With LDA, we obtain for monoclinic Sc$_3$AlB$_2$N$_6$ in Cm (constrained to the Ga$_3$AlB$_2$N$_6$ lattice) an electron effective mass of 1.45 m_0. With MACE-MPA-0 (machine-learned potential), we obtain for Sc2Ga2AlN5 in R3m (remark: without LO-TO splitting) a highest optical phonon frequency at Γ of 642 1/cm. Calculations on tetragonal Hf$_2$ZrSiO$_8$ in I$\bar{4}$m2 with MACE-MPA-0 (machine-learned potential) yield a mean atomic volume of 12 A^3/atom. With r²SCAN, we obtain for trigonal Cu$_2$MgSiS$_4$ in P$\bar{3}$m1 a DOS near E$_F$ (about ±0.2 eV) of 0.392 states/eV per atom. With PET-OMAD-S (machine-learned potential), we obtain for orthorhombic CuCoTiO$_4$ in Imma (remark: without LO-TO splitting) a highest optical phonon frequency at Γ of 618 1/cm. With rev-vdW-DF2, we obtain for hexagonal SnSeTe in P6$_3$mc (constrained to the MoSeTe lattice) (remark: doubtful) a DOS near E$_F$ (about ±0.2 eV) of 0.688 states/eV per atom. With PBEsol, we obtain for ThCr2Si2-type BaRu2As2 in I4/mmm (remark: without LO-TO splitting) a highest optical phonon frequency at Γ of 283 1/cm. With PET-OMat-S (machine-learned potential), we obtain for PbSi5C6 in P31m a stiffness matrix element C44 of 130.8 GPa, a Poisson's ratio (Hill) of 0.173, a longitudinal wave velocity of the polycrystalline aggregate of 8.783 km/s, a polycrystalline transverse sound velocity of 5.524 km/s and a Debye temperature from elastic constants of 800.3 K. With PBEsol, we obtain for tetragonal NbSi$_2$C$_3$ in I$\bar{4}$m2 ([001] axis strained uniaxially by -3%) a DOS near E$_F$ (about ±0.2 eV) of 0.398 states/eV per atom, an E(ε) − E(0) of 6.569 meV atom⁻¹ and a uniaxial stress (+ tensile, − compressive) of -5.540 GPa. With PBEsol, we obtain for GaAlO3 in R32 (-1.2% biaxial strain in the (11-20) plane) (remark: doubtful) a hole eff. mass (directional harmonic avg.) of 1.557 m_0. Calculations on TiAl3-type VPd$_3$ with PBEsol yield a unit-cell edge length a of 3.814 Å, a lattice parameter c of 7.703 Å, a crystallographic density D$_x$ of 10.97 g/cc, a ⟨d$_{NN}$⟩ of 2.697 Å, a minimum distance from V to its nearest neighbors of 2.697 Å and a longest V–neighbour distance in the first coordination sphere of 2.710 Å. In experiments on it, a = 3.847, c = 7.753 Å (D022). Calculations on In4TeSeS2 in P3m1 ((0001) biaxial strain, ε = +0.5%) with PET-MAD-S 1.6+D3(BJ) (machine-learned potential) yield a mean atomic volume of 29 A^3/atom. Calculations on B2 AgZn with LDA yield a mean atomic volume of 15 A^3/atom. As measured, it has a volume of 15.72 Å³/atom (diffraction). Calculations on rutile titanium dioxide with SevenNet-l3i5+D3(BJ) (machine-learned potential) yield a ΔE relative to P3121 of -123.1 meV atom⁻¹. With PW91, we obtain for rhombohedral SrSc$_2$PbO$_6$ in R32 (remark: doubtful: it includes the strain energy of another functional's geometry) a formation energy of -2.6 eV per atom. With PET-OMat-S (machine-learned potential), we obtain for trigonal TaCrMo$_4$N$_6$ in P3m1 a softest optical mode frequency at q = 0 (negative if unstable) of 83.69 1/cm. With PBEsol+D3(BJ), we obtain for tetragonal RbTlO in P4/nmm a hole eff. mass (directional harmonic avg.) of 0.951 m_0. Calculations on trigonal MgZnO$_2$ in P3m1 ((10$\bar{1}$0) biaxial strain, ε = -2%) with HSE06@PBE yield a computed band gap of 3.5 eV. As measured, Mg0.5Zn0.5O (alloy) has a band gap of 4.5 eV (film). With PBEsol, we obtain for cubic NaPF$_6$ (sodium hexafluorophosphate) in Fm$\bar{3}$m a softest optical mode frequency at q = 0 (negative if unstable) of -30.50 1/cm, an average electronic part of the relative permittivity of 1.672, a long-wavelength refractive index n$_∞$ averaged over polarisation directions of 1.293 and a birefringence (n$_e$ − n$_o$) of 0.000. Calculations on trigonal VSe$_2$ (vanadium diselenide) in P$\bar{3}$m1 with PBE+D3(BJ) (remark: not the ground state; without LO-TO splitting) yield a highest optical phonon frequency at Γ of 349 1/cm. Calculations on Mo3ReS8 in Imm2 ((010) biaxial strain, ε = +1%) with vdW-DF2 yield a DOS near E$_F$ (about ±0.4 eV) of 0.327 states/eV per atom. Calculations on L10 NiZn in P4/mmm ((001) biaxial strain, ε = -2.4%) with PBE yield a softest optical mode frequency at q = 0 (negative if unstable) of 202.6 1/cm. Calculations on RbLiO8Br2 in R3m with HSE06@PBE yield a computed band gap of 4.6 eV. With WC, we obtain for Y3TaO7 in Cmme (remark: doubtful: it includes the strain energy of another functional's geometry) a ΔE relative to C2221 of 232.4 meV atom⁻¹.